Simulation summary

In the lab, Ag2SO4 (Fddd) shows an optical gap of 3.86 eV (at room temperature, by diffuse reflectance, on a polycrystalline sample). Within B3LYP, orthorhombic silver sulfate in Fddd, orthorhombic is found to have a calculated E_gap of 3.2 eV.
Al5Cu2Ag5 in P3m1, trigonal (+4.5% shear strain between [1-100] and [11-20]) was studied in DFT-LDA, where its calculated E_gap equals 0.0 eV.
Within r2SCAN meta-GGA, a 2D sheet of WSeTe is found to have a calculated E_gap of 1.4 eV.
Within HSE06@PBE, HfSiC2 in P63mc (at 2.5 GPa) is found to have a calculated E_gap of 1.8 eV.
W4TaCN4 in P-6m2, hexagonal (+3% biaxial strain in the (0001) plane, other dimensions held) was studied in LDA (VWN), where its calculated E_gap equals 0.0 eV.
Within PBE0, AgLiSe in P4/nmm, tetragonal (+2% biaxial strain in the (001) plane) is found to have a calculated E_gap of 1.8 eV.
Within r2SCAN meta-GGA, GeSi3 in P3m1, trigonal is found to have a calculated E_gap of 0.6 eV.
magnesium orthotitanate in Fd-3m, cubic (on the lattice of Mg2SiO4) was studied in PBE0, where its calculated E_gap equals 7.3 eV.